Crystal & Space group & System & Theory & Result & measured \\
\hline
SnSiO4 & #31 & (100) face, 4.4 Å thick & rigid-ion Morse (force field) & surface energy 2.11 J m⁻² & - \\
KYS2 & R-3m & - & DFT (r2SCAN) & volume per atom 25.9 Å³ per atom & volume = 25.54 Å³/atom (293 K, diffraction) \\